Task: estimate the PBE result for VNbO₄ (Cmmm, #65).
Answer: magnetic moment 0.30 μB per atom

Task: estimate the LDA result for manganese diselenide (MnSe₂) (Pa3̄, #205).
Answer: magnetic moment 0.34 μB per atom
Experimentally, MnSe2 (P-3m1) has a saturation moment per atom of 1.3 μB (monolayer, film, approximate, MBE-grown on GaSe-seeded GaAs).

Q: What does PW91 give for Mg₁₄VGa (Amm2, #38)?
A: The magnetic moment is 0.20 μB per atom.

Task: estimate the r2SCAN result for FeCo₃S₈ (R3̄, #148).
Answer: magnetic moment 0.24 μB per atom

Task: estimate the PBE result for Eu₃GaO (Pm3̄m, #221) (uniaxial [111] strain of -1.5%).
Answer: magnetic moment 4.22 μB per atom

Q: What does PBE give for a sheet of MoVS₄ (lattice fixed to that of HfVS₄)?
A: The magnetic moment is 0.08 μB per atom.

Task: estimate the PBE result for LaCo₄C (P6/mmm, #191).
Answer: magnetic moment 0.46 μB per atom

Q: What does PBEsol give for Mn₂Pd₃Ni₃ (P4̄m2, #115)?
A: The magnetic moment is 1.23 μB per atom.

Task: estimate the PBEsol result for barium iron niobate (Ba₂FeNbO₆) (P4/mmm, #123) (-1% (110) biaxial strain) (remark: not the ground state).
Answer: magnetic moment 0.38 μB per atom

Task: estimate the r2SCAN result for Cs₂NiF₅ (C2/m, #12).
Answer: magnetic moment 0.00 μB per atom

Q: What does vdW-DF-cx give for MgCu₃O₄ (P4̄3m, #215) (P = 16 GPa)?
A: The magnetic moment is 0.00 μB per atom.

Q: What does PBE give for TlNaNiF₄ (I4mm, #107)?
A: The magnetic moment is 0.29 μB per atom.

Task: estimate the rSCAN result for fcc cobalt.
Answer: magnetic moment 1.86 μB per atom
Experiment gives it a net moment of 1.75 μB/atom (extrapolated to 0 K, by extrapolation from cubic alloys).

Task: estimate the PBEsol result for CoPd (P6̄m2, #187).
Answer: magnetic moment 1.08 μB per atom
In experiments on CoPd (Fm-3m), the saturation moment per atom is 1.16 μB (extrapolated to 0 K and infinite field, magnetic induction).

Q: What does r2SCAN give for Ba₂FeF₆ (Cmce, #64)?
A: The magnetic moment is 0.00 μB per atom.

Task: estimate the PBE result for Fe₃Co₅B₄ (Amm2, #38) (uniaxial [010] strain of +2%).
Answer: magnetic moment 0.91 μB per atom

Q: What does PBEsol give for FeCoB₂ (Amm2, #38)?
A: The magnetic moment is 0.23 μB per atom.

Task: estimate the PBEsol result for Fe₅Co₂Pd₂Pt (Amm2, #38).
Answer: magnetic moment 1.84 μB per atom

Task: estimate the LDA result for Fe₂Au₃Ni₃ (Pmmm, #47) (lattice fixed to that of Fe₂Pt₃Ni₃).
Answer: magnetic moment 0.96 μB per atom

Task: estimate the PBE result for MnRuPd2 (Pmmm) (remark: not the ground state).
Answer: magnetic moment 0.90 μB per atom

Q: What does r2SCAN give for Gd₂Pd₂Pb (P4/mbm, #127)?
A: The magnetic moment is 2.90 μB per atom.

Task: estimate the r2SCAN result for In2Os2O7 (Fd-3m).
Answer: magnetic moment 0.36 μB per atom

Q: What does PBEsol give for manganese telluride (MnTe) (P6₃/mmc, #194) (+2% strain along [112̄0], no Poisson relaxation) (remark: not the ground state)?
A: The magnetic moment is 1.89 μB per atom.

Task: estimate the r2SCAN result for C15 ScCo₂.
Answer: magnetic moment 0.70 μB per atom

Q: What does PBE give for MoSn₃S₈ (R3̄m, #166) (remark: not the ground state)?
A: The magnetic moment is 0.16 μB per atom.

Task: estimate the PBEsol result for Fe₃Al₃Se₄O₄ (R3m, #160).
Answer: magnetic moment 0.65 μB per atom

Q: What does PBE give for CuGaCr₄S₈ (F4̄3m, #216)?
A: The magnetic moment is 0.85 μB per atom.

Task: estimate the AM05 result for calcite-type VBO3 (R-3c) (spins alternating (0001) planes).
Answer: magnetic moment 0.00 μB per atom
As measured, VBO3 (R-3c) has a net moment of 0.362 μB/atom (from static magnetisation).

Q: What does HSE03 give for spinel CuV₂S₄?
A: The magnetic moment is 0.43 μB per atom.

Task: estimate the PBE+U result for SrCdNi₄O₈ (Imm2, #44).
Answer: magnetic moment 0.00 μB per atom

Task: estimate the HSEsol result for FeNiCl₄ (Cmmm, #65).
Answer: magnetic moment 0.33 μB per atom

Q: What does r2SCAN give for MnCoGe (P6₃/mmc, #194) (+2% (0001) biaxial strain)?
A: The magnetic moment is 1.46 μB per atom.
Experimentally, unstrained MnCoGe (P63/mmc) has a net moment of 0.927 μB/atom.